DD-RSH-CAM gives C5H4N2O2 (space group P21/m) a theoretical energy band gap of 6.60 eV.
As measured, unstrained CaSnO3 (R-3) has a band gap of 4.4 eV (powder, optical absorption). M08-SO gives CaSnO3 (space group R-3) (+1.5% shear strain between [1-100] and [11-20]) a theoretical energy band gap of 7.42 eV.
PBEsol gives the Nb-Co-Ni-Al compound NbCoNi₂Al₄ (space group P4/mmm) a density of states within about 0.2 eV of the Fermi energy of 0.429 states/eV per atom, a near-E_F spin polarization of -8.45 % and a max. atomic spin moment m_s of 0.842 Bohr magnetons.
WC gives the palladium telluride Pd₃Te₈ (space group R-3) (uniaxially strained by +2.4% along [0001]) a density of states within about 0.4 eV of the Fermi energy of 0.535 states/eV per atom.
Experiment gives Ag2ZnGeS4 (phase not stated) a formation enthalpy of -449.2 kJ/mol (298.15 K, from equilibrium with GeS, GeS2 and ZnS, extrapolated from about 500 K, EMF of galvanic cells). BEEF-vdW gives stannite Ag₂ZnGeS₄ a formation energy from the elements of -0.41 eV/atom.
r2SCAN predicts that the Y-Pd-Al compound YPdAl₅ (space group P4/mmm) has an elastic tensor component C33 of 201.5 GPa, an elastic tensor component C44 of 61.67 GPa, an isotropic Poisson ratio (VRH) of 0.215, a v_L (polycrystal) of 6.587 km/s, an aggregate shear-wave velocity V_S of 3.967 km/s and a Debye temperature from elastic constants of 496.5 K.
PBEsol gives ordered Ge₃Sn₀.₅Si₁.₅C₃ (space group Pm) (-1% (001) biaxial strain) (remark: doubtful: the gap is so narrow that the bands may be inverted) a m_e* of 0.21 m_0.
Experiment gives unstrained TiPt8 (I4/mmm) a volume of 14.96 Å³/atom (diffraction). PBEsol gives the Ti-Pt compound TiPt₈ (space group I4/mmm) (uniaxially strained by -1% along [110]) a cell volume per atom of 14.8 Å^3/atom.